First-principles data

At the r2SCAN+rVV10 level, HfZrBr4 [Pmn21] shows a volume of 25.6 Å³ per atom.
According to DFT-r2SCAN, triclinic Li4OsTaO7 [P1] has a volume of 10.3 Å³ per atom.
At the DFT-HSE06 level, Lu3TaO4N2 [P21] shows a volume of 12.6 Å³ per atom.
According to DFT-r2SCAN, triclinic K3Cu3MnF12 [P-1] has a volume of 13.7 Å³ per atom.
According to DFT-PBE, orthorhombic K2PtTe2 [Immm] has a volume of 33.7 Å³ per atom.
According to r2SCAN+rVV10, tetragonal MgCdTe2 [P-4m2] has a volume of 34.0 Å³ per atom.
According to DFT-r2SCAN, tetragonal BaMnAgAs2 [I-4m2] has a volume of 23.8 Å³ per atom.
At the r2SCAN+U level, tetragonal CsFe3O4 [I41/amd] shows a volume of 21.7 Å³ per atom.
According to DFT-r2SCAN, tetragonal SrMgAsF [P4/nmm] has a volume of 20.8 Å³ per atom.
According to DFT-r2SCAN, tetragonal ScWC2 [I41/amd] has a volume of 11.0 Å³ per atom.
At the r2SCAN+U level, orthorhombic K2NaTiF6 [Immm] shows a volume of 14.6 Å³ per atom.
At the DFT-r2SCAN level, orthorhombic Zr5GaGe3 [Cmcm] shows a volume of 19.2 Å³ per atom.
According to DFT-r2SCAN, orthorhombic Ac2Au2ZnSn [Pmma] has a volume of 27.4 Å³ per atom.
According to DFT-r2SCAN, orthorhombic CdScInS4 [Imma] has a volume of 22.9 Å³ per atom.
At the HSE06+D3 level, Rb2GeBr6 [Fm-3m] shows a volume of 30.5 Å³ per atom.
At the DFT-r2SCAN level, orthorhombic K2AgP [Cmcm] shows a volume of 28.1 Å³ per atom. When K2AgP (Cmcm) is measured, the volume is 28.14 Å³/atom (diffraction).
According to r2SCAN+rVV10, orthorhombic CsAgCrTe2 [Cccm] has a volume of 31.4 Å³ per atom.
According to r2SCAN+U, orthorhombic La2FeAlO6 [Cmmm] has a volume of 11.5 Å³ per atom.
At the DFT-r2SCAN level, KCa3OsO6 [R-3c] shows a volume of 13.3 Å³ per atom.
According to DFT-r2SCAN, cubic CrFeAs [F-43m] has a volume of 15.2 Å³ per atom.
According to r2SCAN+rVV10, Ba2BiAt [P63/mmc] has a volume of 47.9 Å³ per atom.
At the DFT-PBE level, Ba2NdBiO6 [P21/c] shows a volume of 17.1 Å³ per atom.
According to DFT-r2SCAN, orthorhombic LaCo5H3 [Amm2] has a volume of 10.8 Å³ per atom.
At the DFT-r2SCAN level, hexagonal Ba3RhPt2As3 [P-62m] shows a volume of 25.9 Å³ per atom.
According to DFT-r2SCAN, KFe2F7 [I4/mmm] has a volume of 12.1 Å³ per atom.
At the DFT-PBEsol level, tetragonal CsGaO2 [I-42d] shows a volume of 17.4 Å³ per atom.
According to DFT-r2SCAN, tetragonal Y7Pt8As5 [P4/mmm] has a volume of 20.3 Å³ per atom.
According to DFT-r2SCAN, tetragonal KPt2Si2 [I4/mmm] has a volume of 19.1 Å³ per atom.
According to DFT-HSE06, wurtzite manganese(II) oxide has a volume of 13.2 Å³ per atom. When it is measured, the volume is 13.26 Å³/atom (diffraction).
According to DFT-r2SCAN, cubic CoBe2Al [Fm-3m] has a volume of 9.7 Å³ per atom.
At the r2SCAN+U level, monoclinic NaMoF6 [C2/m] shows a volume of 16.6 Å³ per atom. In experiments on NaMoF6 (Fm-3m), the volume is 17.19 Å³/atom (diffraction).
At the DFT-r2SCAN level, Ca7Zr3Sb2O18 [P1] shows a volume of 12.9 Å³ per atom.